DFT results

PET-OMat-S (machine-learned potential) predicts that Fe$_3$Ge (iron germanide) (Cmcm) has an average volume per atom of 11.9 Å3/atom. In experiments on Fe3Ge (P63/mmc), the volume is 12.21 Å³/atom (diffraction).
MACE-MPA-0 (machine-learned potential) predicts that intermetallic CrIr$_3$ (Pm$\bar{3}$m) has an average volume per atom of 14.0 Å3/atom.
DFT (r2SCAN) predicts that MgCd4Se2Te3 (Cm) has an average volume per atom of 32.2 Å3/atom.
DFT (r2SCAN) predicts that intermetallic Ni$_3$PdCu$_2$Sn$_2$ (Pn$\bar{3}$m) has an average volume per atom of 13.7 Å3/atom.
hybrid DFT (HSE06) predicts that HgZnS2 (Pna21) has an average volume per atom of 22.7 Å3/atom.
DFT (PBEsol) predicts that Cr$_2$CoB$_2$ (chromium cobalt boride) (P4/mbm) has an average volume per atom of 8.5 Å3/atom.
EAM (force field) gives intermetallic Cu$_2$Pd$_5$ (C2/m) an average volume per atom of 14.0 Å3/atom.
DFT (PBEsol) predicts that intermetallic Nb$_4$Ir$_5$ (I4/mmm) has an average volume per atom of 15.6 Å3/atom.
PET-MAD-S 1.6 (machine-learned potential) gives Zr6SiSb2 (P-62m) an average volume per atom of 21.9 Å3/atom.
DFT (r2SCAN) predicts that MgHg$_2$STe$_2$ (Cm) has an average volume per atom of 31.2 Å3/atom.
SevenNet-0+D3(BJ) (machine-learned potential) predicts that In$_2$GaAl$_2$P$_3$Sb$_2$ (C2) has an average volume per atom of 25.4 Å3/atom.
DFT (r2SCAN) gives scheelite-type CaMoO4 (I41/a) an average volume per atom of 13.0 Å3/atom. Experiment gives it a volume of 12.98 Å³/atom (diffraction).
SevenNet-l3i5 (machine-learned potential) predicts that MgBeZn$_2$O$_4$ (magnesium beryllium zinc oxide) (I$\bar{4}$2m) has an average volume per atom of 10.8 Å3/atom.
MACE-MPA-0 (machine-learned potential) gives intermetallic Ti$_2$Pd$_2$Sn (R$\bar{3}$m) an average volume per atom of 16.6 Å3/atom.
DFT (r2SCAN) gives MgZn3C4N8 (C2) an average volume per atom of 13.2 Å3/atom.
DFT (r2SCAN) predicts that Y2BiSbO6 (R3) (remark: doubtful) has an average volume per atom of 17.4 Å3/atom.
hybrid DFT (HSE06) gives BaSrSnGeN$_4$ (I$\bar{4}$) an average volume per atom of 16.4 Å3/atom.
PET-OMat-S (machine-learned potential) gives monoclinic Bi2SnCe (C2/m) an average volume per atom of 29.1 Å3/atom.
r2SCAN+D3(BJ) gives HgInTeI (P3m1) an average volume per atom of 36.8 Å3/atom.
DFT (r2SCAN) predicts that intermetallic Ir$_3$CuZn$_4$ (I4/mmm) has an average volume per atom of 13.3 Å3/atom.
DFT-LDA gives LiLuS$_2$ (lithium lutetium sulfide) (I4$_1$/amd) an average volume per atom of 18.2 Å3/atom.
MACE-MPA-0 (machine-learned potential) predicts that Ge$_3$Si$_3$C$_2$ (Pmm2) (remark: doubtful: it relaxed to a cell whose proportions differ from the given one's by over 8%) has an average volume per atom of 15.8 Å3/atom.
DFT (PBEsol) gives MgAcReO$_6$ (magnesium actinium rhenium oxide) (P312) an average volume per atom of 13.8 Å3/atom.
DFT (r2SCAN) predicts that CaV$_3$O$_8$ (calcium vanadium oxide) (C2/m) has an average volume per atom of 13.3 Å3/atom.
PET-OMat-S (machine-learned potential) predicts that RbSc$_5$Te$_2$Se$_6$ (Cm) has an average volume per atom of 28.1 Å3/atom.
DFT (PBEsol) gives Ta3NbW3 (Amm2) (remark: doubtful: it relaxed to a cell whose proportions differ from the given one's by over 8%) an average volume per atom of 16.6 Å3/atom.
r2SCAN+D3(BJ) gives La$_6$AlSb$_2$ (lanthanum aluminum antimonide) (P$\bar{6}$2m) an average volume per atom of 32.0 Å3/atom.
DFT (PBEsol) predicts that intermetallic Pd$_2$CuIn$_3$ (P4/mmm) has an average volume per atom of 16.9 Å3/atom.
SevenNet-l3i5 (machine-learned potential) predicts that Mn$_4$Fe$_2$Pd$_2$Co$_3$Ni (I4mm) (remark: doubtful: it relaxed to a cell whose proportions differ from the given one's by over 8%) has an average volume per atom of 13.1 Å3/atom.
DFT (PBEsol) predicts that hafnium disulphide (Fd$\bar{3}$m) has an average volume per atom of 22.2 Å3/atom.
rev-vdW-DF2 gives Ga$_8$SeS$_7$ (Cm) an average volume per atom of 22.1 Å3/atom.
r2SCAN+D4 gives Ca$_2$PoTe (P4/mmm) an average volume per atom of 33.4 Å3/atom.